DFT results

Q: What does DFT-HSE06 give for Hg_Cu in SrYCuSeTe2 (Cmcm) (1 in 6) (remark: doubtful: it includes the strain energy of another functional's geometry)?
A: The substitution energy E_sub is 1.79 eV.

Q: What does r2SCAN+SOC give for the (100) HfTiZnGa surface (I-4m2) (4.1 Å film)?
A: The near-Fermi-level density of states (DOS, window half-width ≈ 0.2 eV) is 1.834 states/eV per atom.

Task: estimate the DFT-PBEsol result for a (001) film of IrRh2 (about 11 Å thick, with Cu for the outermost Ir).
Answer: work function Φ 5.01 eV

Task: estimate the DFT (LDA) result for a slab model of the (0001) surface of Ir3Rh (about 11 Å thick, with Zn for the outermost Ir).
Answer: work function Φ 5.02 eV

Task: estimate the DFT-HSE06 result for a neutral S vacancy in Ag3TaSSe3 (R3m) (32-atom cell, from the pure elements) (remark: doubtful: it includes the strain energy of another functional's geometry).
Answer: defect formation enthalpy ΔHf 2.53 eV

Task: estimate the PET-OMat-S (machine-learned potential) result for Fe4Co3Pd (I4_1/amd).
Answer: B0 169 GPa

Task: estimate the DFT-HSE06 result for the (110) Zr2NbIn surface (P4/mmm) (5.0 Å film).
Answer: work function Φ 4.16 eV

Q: What does DFT-r2SCAN give for Pd_Pt in Ta4Pt (I4/m) (1 in 5)?
A: The substitution energy E_sub is 1.01 eV.

Q: What does DD-PBE0 give for Pd_Al in yttrium orthoaluminate (Pnma) (12.5% Pd) (remark: doubtful)?
A: The calculated widest band gap in the vicinity of the Fermi level is 3.352 eV.

Task: estimate the MACE-MPA-0 (machine-learned potential) result for Zn2TaNb3N8 (R-3m) (remark: doubtful: the cell and its end members may not have kept one structure).
Answer: ZnTa2N4–ZnNb2N4 mixing energy (Fd-3m endmembers as reference) 0.037 meV per atom

Task: estimate the DFT (LDA) result for the (311) molybdenum dioxide surface (Fm-3m) (8.9 Å film) (remark: doubtful).
Answer: magnetic moment per atom 0.20 μB/atom

Q: What does DFT-HSE06 give for the (100) Hg3STe2 surface (Imm2) (4.5 Å film)?
A: The calculated minimum direct energy gap is 2.021 eV.

Task: estimate the DFT-r2SCAN result for orthorhombic chromium monoboride.
Answer: cell volume per atom 8.2 A^3/atom
Measurements on it find a volume of 8.50 Å³/atom (diffraction).

Q: What does DFT-r2SCAN give for Zr2NiGe2 (C2/m)?
A: The cell volume per atom is 16.8 A^3/atom.

Task: estimate the TM result for Zr5Ge3 (P6_3/mcm).
Answer: near-Fermi-level density of states (DOS, window half-width ≈ 0.4 eV) 0.530 states/eV per atom

Task: estimate the DFT-HSE06 result for the (010) Pb5HgTe6 surface (C2/m) (6.8 Å film).
Answer: calculated electronic band gap 0.25 eV

Task: estimate the DFT-PBEsol result for Si_Sb (next to 4 Ga) in Ga5AlAs4Sb2 (P3m1) (1 in 8).
Answer: calculated HOMO-LUMO gap 0.000 eV

Q: What does r2SCAN+D3(BJ) give for O_i⁰ in HfSnO4 (Cmmm) (48-atom cell, from the pure elements)?
A: The defect formation enthalpy ΔHf is 1.80 eV.

Q: What does r2SCAN+SOC give for Ru_Ir in IrGe4 (P3_121) (1 in 6)?
A: The near-Fermi-level density of states (DOS, window half-width ≈ 0.4 eV) is 0.235 states/eV per atom.

Q: What does r2SCAN+SOC give for V_Si⁰ (9-fold site) in Zr4NiSi4 (C2/m) (27-atom cell, from the pure elements) (remark: doubtful: it includes the strain energy of another functional's geometry)?
A: The defect formation enthalpy ΔHf is 3.10 eV.

Q: What does DFT-HSE06 give for N_i⁰ in Ti6CSb2 (P-62m) (27-atom cell)?
A: The near-Fermi-level density of states (DOS, window half-width ≈ 0.4 eV) is 0.508 states/eV per atom.

Task: estimate the HISS result for the (0001) surface of Ni (R-3m) (12.0 Å film).
Answer: calculated electronic band gap 0.00 eV
Experiment gives bulk Ni (phase not stated) a band gap of 0 eV (a metal, no gap).

Task: estimate the EAM (force field) result for the (0001) surface of Ta2Mo3 (R-3m) (9.3 Å film).
Answer: surface energy 2.68 J/m²

Task: estimate the r2SCAN+SOC result for Mg_Pd⁰ in Mg3Pd2AuGa3 (P-62m) (27-atom cell, from the pure elements) (remark: doubtful: it includes the strain energy of another functional's geometry).
Answer: defect formation enthalpy ΔHf 1.63 eV